Computed values

[vdW-DF-C09] IrRhPt4Al8 (P2/m) (remark: doubtful: it includes the strain energy of another functional's geometry): enthalpy of formation = -0.94 eV per atom
[HSE] BaCrO4 (I41/a): enthalpy of formation = -2.24 eV per atom; vs observed: BaCrO4 (Pnma): formation enthalpy -1446 kJ/mol, or -2.4978 eV/atom (298 K)
[r2SCAN+rVV10] PdV2Te6 (C2/m), sheet, 1 layer (remark: doubtful: it includes the strain energy of another functional's geometry): enthalpy of formation = -0.30 eV per atom
[PBEsol+D3] InAl3P2Sb2 (R3m) (remark: doubtful: it includes the strain energy of another functional's geometry): enthalpy of formation = -0.22 eV per atom
[SevenNet-l3i5+D3(BJ) (machine-learned potential)] RbLiSnCl6 (P312): enthalpy of formation = -1.54 eV per atom
[GGA-PBEsol] NaTaO3 (R3c): enthalpy of formation = -2.70 eV per atom; vs observed: NaTaO3 (orthorhombic perovskite, Pnma): formation enthalpy -1378 kJ/mol, or -2.856 eV/atom (powder, 298 K, oxide melt solution calorimetry with thermochemical cycle)
[BEEF-vdW] orthorhombic Ba2SiO4 (Pnma): enthalpy of formation = -3.10 eV per atom; vs observed: formation enthalpy -2297 kJ/mol (298 K, calorimetry)
[GGA-PBEsol] HfTaSi2C4 (P3m1): enthalpy of formation = -0.03 eV per atom
[r²SCAN] Mg8Pd2Ag4SnSi (C2/m) (remark: doubtful: it includes the strain energy of another functional's geometry): enthalpy of formation = -0.28 eV per atom
[DFT-LDA] Pd2Bi2TeSe (P21) (remark: doubtful: it includes the strain energy of another functional's geometry): enthalpy of formation = -0.35 eV per atom
[r²SCAN] Sc3CuZn2CdSi2 (Amm2): enthalpy of formation = -0.57 eV per atom
[PET-OMat-S (machine-learned potential)] Zr3Au2Zn4 (C2/m): enthalpy of formation = -0.43 eV per atom
[rev-vdW-DF2] Mg3Sn5O8 (Cmm2): enthalpy of formation = -1.80 eV per atom
[GGA-PBEsol] W2CoPt5 (Amm2): enthalpy of formation = -0.21 eV per atom
[MACE-MPA-0 (machine-learned potential)] SnSi2Ge6C (Cm): enthalpy of formation = 0.23 eV per atom
[SG4] In7GaAl2P6As4 (C2): enthalpy of formation = -0.20 eV per atom
[MS2] CaAg2S2 (P-3m1) (remark: doubtful: it includes the strain energy of another functional's geometry): enthalpy of formation = -0.88 eV per atom
[HSE] Ta5W3 (R32) (remark: doubtful: it includes the strain energy of another functional's geometry): enthalpy of formation = 0.06 eV per atom
[AM05] Hf2ZrSnO8 (P-42m): enthalpy of formation = -3.03 eV per atom
[DFT-LDA] K4SnPbSe2Te2 (Pm) (remark: doubtful: it includes the strain energy of another functional's geometry): enthalpy of formation = -0.80 eV per atom
[r²SCAN] La2ZnCd2Ga2 (Cm): enthalpy of formation = -0.49 eV per atom
[r²SCAN] hieratite (K2SiF6): enthalpy of formation = -3.37 eV per atom; vs observed: formation enthalpy -2956 kJ/mol (298 K)
[HSE] Ca3Ag2F8 (P2/m): enthalpy of formation = -3.09 eV per atom
[MS0] Nb2Ir2GaBi (I-42d) (remark: doubtful: it includes the strain energy of another functional's geometry): enthalpy of formation = -0.46 eV per atom
[PET-OMat-S (machine-learned potential)] Y4Ga2N (I4/mmm): enthalpy of formation = -0.85 eV per atom
[HSE] MgHgGa2Al2S6Se2 (P1) (remark: doubtful: it includes the strain energy of another functional's geometry): enthalpy of formation = -0.95 eV per atom
[rev-vdW-DF2] Sc2InAlN4 (P4mm) (remark: doubtful: it includes the strain energy of another functional's geometry): enthalpy of formation = -1.29 eV per atom
[r²SCAN] BeZn3S4 (P-43m): enthalpy of formation = -1.04 eV per atom
[HSE] Y2TaBiO8 (I-4m2): enthalpy of formation = -2.60 eV per atom
[AM05] Pd2AgSb (Fm-3m) (remark: doubtful: it includes the strain energy of another functional's geometry): enthalpy of formation = -0.29 eV per atom
[PET-OMat-S+D3(BJ) (machine-learned potential)] Ti2Sn3S4Se6 (Cm): enthalpy of formation = -0.71 eV per atom
[GGA-PBEsol] Zr2TiN (P63/mmc): enthalpy of formation = -0.90 eV per atom